First-principles data

MnSbO3 in R3m / RPBE / calculated bandgap energy: 0.00 eV
tetragonal ordered Hf$_{0.5}$Ti$_{0.5}$O$_{2}$ in No. 109, +0.75% biaxial strain parallel to (001) / GW (G0W0 from PBE) / calculated bandgap energy: 3.89 eV; vs lab value: Hf0.5Ti0.5O2 (orthorhombic, Pbcn): optical gap 3.42 eV (nanostructure, nanocrystalline sputtered film, allowed indirect transition, optical transmission)
monoclinic La$_{4}$PdNiO$_{8}$ in No. 12 / r²SCAN+rVV10 (remark: not the ground state) / calculated bandgap energy: 0.00 eV
rhombohedral BaCdSe$_{2}$ in No. 166, pressure: 6 GPa / PBE0@PBE / calculated bandgap energy: 2.91 eV
rhombohedral NaSbS$_{2}$ in No. 166 / GW (G0W0 from PBE) / calculated bandgap energy: 1.55 eV; vs lab value: NaSbS2 (C2/c): optical gap 1.73 eV (at room temperature, by diffuse reflectance, on a powder)
trigonal MnMo$_{2}$CoGe$_{2}$ in No. 156 / vdW-DF-cx / calculated bandgap energy: 0.00 eV
TlGaPAs in Pmm2, -1.5% biaxial strain in the (001) plane / DFT-PBE / calculated bandgap energy: 0.00 eV
SnPt3SSe7 in P3m1, +0.8% biaxial strain in the (0001) plane / GFN1-xTB (tight binding) / calculated bandgap energy: 0.00 eV
BaBiS2F in P4/nmm, on the lattice of SrBiS2F / HSE06@PBE / calculated bandgap energy: 1.15 eV
tetragonal CSi$_{3}$ in No. 115, pressure: 6 GPa / GFN1-xTB (tight binding) / calculated bandgap energy: 0.00 eV
monoclinic TaVO$_{5}$ in No. 11, -3% [100] uniaxial strain, lateral dimensions fixed / HSEsol / calculated bandgap energy: 2.86 eV
diamond (C), -1.5% biaxial strain parallel to (001) / HSE06+D4 / calculated bandgap energy: 5.08 eV; vs lab value: unstrained C (diamond, Fd-3m): band gap 5.45 eV (298 K)
zinc-blende GaP in No. 216 / GW (G0W0 from PBE) / calculated bandgap energy: 2.20 eV; vs lab value: band gap 2.3 eV (zincblende, 300 K)
monoclinic Ti$_{3}$N$_{2}$O$_{3}$ in No. 8, +0.5% biaxial strain parallel to (010) / DFT-PBEsol / calculated bandgap energy: 1.55 eV
trigonal MoSSe in No. 156, -0.5% biaxial strain parallel to (0001) / HSE06@PBE / calculated bandgap energy: 0.98 eV; vs lab value: MoSSe (P3m1): optical gap 1.78 eV (film, 1 layer, 0 K, photoluminescence of the neutral exciton)
monoclinic ordered Sn$_{0.375}$Si$_{0.625}$ in No. 15, lattice parameters set to Ge$_{3}$Si$_{5}$ values / PW91 / calculated bandgap energy: 0.26 eV
HfSiO4 in F-43m, -3.6% uniaxial strain along [111] / GW (G0W0 from PBE) / calculated bandgap energy: 7.05 eV; vs lab value: unstrained HfSiO4 (amorphous): band gap 6.0 eV
Cd2SnGeO6 in R3 / DFT (r2SCAN) / calculated bandgap energy: 1.69 eV
ilmenite ZnSnO$_{3}$ / PBE+D3(BJ) / calculated bandgap energy: 1.46 eV; vs lab value: band gap 3.7 eV (powder, optical absorption)
trigonal GaAl$_{2}$N$_{3}$ in No. 156 / PBE0@PBE / calculated bandgap energy: 4.80 eV; vs lab value: GaAl2N3 (alloy, P63mc): band gap 4.87 eV (film, optical transmittance and reflectance)
orthorhombic TiTaCu$_{6}$ in No. 25, [100], [001] shear strain component = +3.6% / DFT-PBEsol / calculated bandgap energy: 0.00 eV
orthorhombic MgZr$_{2}$O$_{5}$ in No. 63, lattice parameters set to MgTi$_{2}$O$_{5}$ values / DFT-PBE / calculated bandgap energy: 4.62 eV
tetragonal Co$_{2}$Pd$_{3}$Si$_{10}$ in No. 139, -0.8% biaxial strain parallel to (001) / DFT-PBEsol / calculated bandgap energy: 0.00 eV
Hf5ZrN6 in C2/m, -3% biaxial strain in the (001) plane / DFT-PBE / calculated bandgap energy: 0.00 eV